First-principles data

According to HSE06 hybrid DFT, a neutral vacant Ge site (6-fold site) in CoPtGe2 (P21/m) (32-atom cell) has a DOS within ~0.4 eV of E_F of 0.281 states/eV per atom.
At the HSE12 level, Sr2NiCu3Si2 (P3m1) shows a DOS within ~0.4 eV of E_F of 0.284 states/eV per atom.
At the optB86b-vdW level, VCr3Fe5 (Imm2) (remark: doubtful) shows a DOS within ~0.4 eV of E_F of 1.150 states/eV per atom, a near-E_F spin polarization of 25.52 % and a maximum site-projected spin moment of 2.181 Bohr magnetons.
At the HSE06 hybrid DFT level, Cu substituting for Fe in FeCo2 (P-3m1) (1 in 12) (remark: doubtful: the run may have ended in a false, metastable or unconverged electronic or spin state) shows a DOS within ~0.4 eV of E_F of 0.306 states/eV per atom, a near-E_F spin polarization of -27.85 % and a net spin magnetic moment per cell of 82.48 Bohr magnetons.
At the HSE12s level, neutral Pt on the Rh site in RhPt (I41/amd) (32-atom cell) shows a DOS within ~0.4 eV of E_F of 1.179 states/eV per atom.
At the HSE06 hybrid DFT level, NaCl-type PuBi shows a DOS within ~0.4 eV of E_F of 1.385 states/eV per atom, a near-E_F spin polarization of 80.26 % and a maximum site-projected spin moment of 5.121 Bohr magnetons. Experiment gives it an ordered moment of 0.5 μB (for Pu).
At the r2SCAN meta-GGA level, Mo3Ga3B (Imm2) shows a DOS within ~0.4 eV of E_F of 0.704 states/eV per atom.
At the DFT (PBEsol) level, Fe5Ga (C2/m) shows a DOS within ~0.4 eV of E_F of 0.747 states/eV per atom, a near-E_F spin polarization of 2.14 % and a maximum site-projected spin moment of 2.274 Bohr magnetons.
According to DFT-LDA, Fe replacing Ru in rock salt RuH (1 in 16) has a DOS within ~0.4 eV of E_F of 0.618 states/eV per atom, a near-E_F spin polarization of 1.50 %, a net spin magnetic moment per cell of 2.05 Bohr magnetons and a maximum site-projected spin moment of 1.946 Bohr magnetons.
According to DFT (PBEsol), a neutral Cu vacancy in Sc5Cu2 (C2/c) (28-atom cell) has a DOS within ~0.4 eV of E_F of 1.144 states/eV per atom.
According to HSE06 hybrid DFT, Si replacing C (next to 3 Ta and 3 V) in TaVCrC2 (R3m) (1 in 14) has a DOS within ~0.4 eV of E_F of 0.421 states/eV per atom.
At the BLYP level, Zr10Ga3Sb3 (P-62m) shows a DOS within ~0.4 eV of E_F of 0.657 states/eV per atom.
At the r2SCAN meta-GGA level, O replacing N (next to 3 Hf and 3 V) in Hf2TiVN4 (R-3m) (6.25% O) shows a DOS within ~0.4 eV of E_F of 0.420 states/eV per atom, a near-E_F spin polarization of 15.58 %, a net spin magnetic moment per cell of 2.659 Bohr magnetons and a maximum site-projected spin moment of 0.627 Bohr magnetons.
At the DFT-LDA level, P substituting for C in Zr2TiC (P-6m2) (1 in 8) (remark: doubtful: the average over energy may be far from the value at the Fermi level itself, and can even change the other way) shows a DOS within ~0.4 eV of E_F of 0.914 states/eV per atom.
At the AM05 level, L12 Ni3Sn shows a DOS within ~0.4 eV of E_F of 0.852 states/eV per atom.
According to DFT (PBEsol), neutral Al on the Si site in La3PdAl3Si2 (P31m) (27-atom cell) has a DOS within ~0.4 eV of E_F of 0.511 states/eV per atom.
According to optB88-vdW, P replacing As in Ti4AuAsN2 (P-6m2) (1 in 4) has a DOS within ~0.4 eV of E_F of 0.519 states/eV per atom.
At the DFT (PBEsol) level, Y substituting for Zr in Hf6Zr2Mn (P-62m) (1 in 6) shows a DOS within ~0.4 eV of E_F of 1.138 states/eV per atom.
At the DFT (PBEsol) level, a neutral vacant Ni site (site 5 of 5) in MnNi14As (P4/mmm) (32-atom cell) shows a DOS within ~0.4 eV of E_F of 1.395 states/eV per atom, a near-E_F spin polarization of -35.42 %, a net spin magnetic moment per cell of 18.71 Bohr magnetons and a maximum site-projected spin moment of 3.190 Bohr magnetons.
According to HSE06 hybrid DFT, a neutral Ga vacancy (next to 1 Ga, 2 Ir and 2 Rh) in La2IrRh3Ga4 (P-4m2) (30-atom cell) has a DOS within ~0.4 eV of E_F of 0.404 states/eV per atom.
According to rMS-RPBEl, HfPd9Bi2 (P4/mmm) has a DOS within ~0.4 eV of E_F of 0.480 states/eV per atom.
According to DFT (PBEsol), Ga replacing Al in Ni5Al (Cmmm) (1 in 6) has a DOS within ~0.4 eV of E_F of 1.230 states/eV per atom, a near-E_F spin polarization of -24.79 %, a net spin magnetic moment per cell of 7.293 Bohr magnetons and a maximum site-projected spin moment of 0.273 Bohr magnetons.
According to BEEF-vdW, neutral Zr on the Zn site in ZrMoZn4 (F-43m) (24-atom cell) (remark: doubtful: the average over energy may be far from the value at the Fermi level itself, and can even change the other way) has a DOS within ~0.4 eV of E_F of 0.632 states/eV per atom.
According to HISS, a neutral vacant La site (next to 3 Sb and 3 Te) in La6BiSb3Te2 (P-1) (36-atom cell) has a DOS within ~0.4 eV of E_F of 0.225 states/eV per atom.